| compound | space group | case | functional | remark | result | measured |
|---|---|---|---|---|---|---|
| SrAg$_{2}$GeS$_{4}$ | #121 | - | r²SCAN | - | average volume per atom 22.5 Å^3/atom | - |
| chalcopyrite magnesium germanium diphosphide | - | - | HSEsol | - | calculated electronic band gap 1.95 eV | MgGeP2 (sphalerite, F-43m): band gap = 2.0 eV |
| A15 V$_{3}$Ni | - | - | r2SCAN+rVV10 | - | maximum on-site magnetic moment 0.41 μ_B; saturation magnetic polarisation J$_{s}$ 0.00 T; abs((N_↑ − N_↓)/(N_↑ + N_↓)) at E$_{F}$ 0.00 %; E(lowest non-FM order) − E(FM) -6 meV per magnetic atom | - |
| Hf$_{3}$Ni$_{2}$Si$_{3}$(130) slab | #63 | spin-paired calculation | r²SCAN | - | vacuum work function 4.32 eV | - |
| Ba$_{3}$TaAs$_{3}$O | #62 | Cr replacing Ta (Cr$_\text{Ta}$) | r2SCAN+rVV10, against HSE06's band edges | - | E$_{C}$ − E$_{D}$ 1.25 eV; acceptor level above the VBM 0.71 eV; deepest defect level measured from the nearest band edge 0.71 eV | - |
| Nb2C | Pnma | (011) surface | r²SCAN | - | meta-GGA (r2SCAN) adsorption energy for *H -1.29 eV; meta-GGA (r2SCAN) adsorption energy for *S -3.44 eV; E$_{ads}$(H) − E$_{ads}$(S) (r2SCAN) 2.15 eV | - |
| CrVS3 | P21/m | - | r²SCAN | - | rigidity modulus 46 GPa; modulus of elasticity in tension 113 GPa | - |
| TiIrSi | #62 | tin dissolved at low concentration | r²SCAN | - | tin heat of solution 1.10 eV; Sn solution enthalpy at saturation 1.36 eV; Sn-induced volume change per dopant atom 10.3 Å³ | - |
| SrGaGe | P63/mmc | (11-28) surface | r²SCAN | - | vacuum work function 3.47 eV | - |
| Mg$_{3}$Ga$_{2}$S$_{6}$ | #146 | - | r²SCAN | - | formation enthalpy -1.25 eV per atom | - |
| rhodium ditelluride(210) slab | #205 | - | GGA-PBEsol | - | E$_{surf}$ 0.77 J/m2 | - |
| KPtAs | #194 | - | r²SCAN | - | rigidity modulus 18 GPa; modulus of elasticity in tension 47 GPa | - |
| TlAg$_{2}$GaTe$_{4}$ | #82 | - | HSE06+D3 | - | formation enthalpy -0.20 eV per atom | - |
| Zr$_{4}$CuAl(211) slab | #97 | - | r²SCAN | on the ZrCu side of (211), next to Zr | DFT-r2SCAN reaction barrier for H$_{2}$ dissociation from the adsorbed molecular precursor 0.07 eV; r²SCAN transition state energy for dissociative chemisorption of H$_{2}$ -0.32 eV | - |
| MAX-phase Zr$_{2}$GaC | - | H interstitial (H$_\text{i}$) | r²SCAN | - | H–host binding energy for a single guest atom 0.30 eV; volume occupied by a single inserted H atom -1.3 Å³; ΔM$_{tot}$ of the cell on adding one H atom 0.00 μ_B | - |
| GaAsSe | #62 | - | HSE06 | - | calculated minimum vertical gap between the valence and conduction bands 1.71 eV; bandgap calculated with spin–orbit coupling (SOC) 1.68 eV | - |
| Cu$_{12}$VAs$_{3}$S$_{16}$ | #161 | - | r²SCAN | - | net magnetic moment μ 0.00 Bohr magnetons per atom | - |
| InSb2Te4 | R-3m | - | r2SCAN+rVV10 | - | bulk modulus B 35 GPa | - |
| CrTi$_{7}$S$_{24}$ | #8 | - | r2SCAN+rVV10 | - | average volume per atom 18.6 Å^3/atom | - |
| pyrochlore praseodymium stannate | - | - | HSE06 with spin-orbit coupling where it matters, at 300 K | without spin-orbit coupling | HSE06 electron DOS mass 0.33 m_e | - |
| Sr$_{3}$Au$_{4}$Al$_{4}$(100) slab | #217 | - | r²SCAN | - | E$_{surf}$ 0.98 J/m2 | - |
| Ba$_{3}$Ga$_{2}$N$_{4}$ | #52 | - | r²SCAN | - | net magnetic moment μ 0.00 Bohr magnetons per atom | - |
| cubic strontium tin oxide(100) slab | - | - | HSE06, as a correction to r2SCAN+rVV10 | from the mean of two faces 0.7 eV apart | E$_{vac}$ − E$_{VBM}$ (HSE06) 5.74 eV; E$_{vac}$ − E$_{CBM}$ (HSE06, most stable face) 2.49 eV | SrSnO3 (Pnma): ionisation energy = 7.923 eV (film, 11 nm, in situ UPS) |
| chalcopyrite lithium aluminum ditelluride | - | - | r2SCAN+rVV10 | - | average volume per atom 29.6 Å^3/atom | - |
| Ba3NiO5 | I4/mcm | - | r²SCAN | - | net magnetic moment μ 0.44 Bohr magnetons per atom | - |
| CsC2N5 | C2/c | (10-1) surface | r²SCAN | - | E$_{surf}$ 0.08 J/m2 | - |
| YBiO$_{3}$ | #161 | Ca replacing Y (Ca$_\text{Y}$) | the study of a defect (r2SCAN, against HSE06's band edges) | - | ΔE$_{f}$ of the defect at midgap under optimal growth conditions for its formation -0.34 eV | - |
| strontium metaniobate(311) slab | #60 | - | r²SCAN | - | E$_{surf}$ 0.89 J/m2 | - |
| V$_{3}$Co | #223 | - | r²SCAN | - | ρ 7.15 g/cm^3; decomposition energy ΔE$_{d}$ (compound minus competing phases) -52 meV per atom; atomization energy per atom 4.85 eV per atom; DOS at E$_{F}$ 0.50 per eV per atom | - |
| wolframite indium orthotantalate | #13 | - | PBEsol with ACBN0's U's | - | mean ACBN0 U_p of the most electronegative anion 8.4 eV | - |
| CuIn$_{5}$Se$_{4}$S$_{4}$ | #216 | - | r²SCAN | - | ρ 5.36 g/cm^3; decomposition energy ΔE$_{d}$ (compound minus competing phases) 30 meV per atom; atomization energy per atom 3.36 eV per atom | - |
| MgRh6Si4 | P-6m2 | - | r²SCAN | - | particle elongation (Gibbs–Wulff construction) 1; flatness of the Wulff construction 1.082; area fraction of the dominant facet family in the Wulff shape 41 %; area-weighted mean surface energy from the Wulff construction 1.95 J/m2; formation energy E$_{f}$ of 5 nm NPs -0.635 eV per atom; Wulff shape sphericity Ψ 0.96 | - |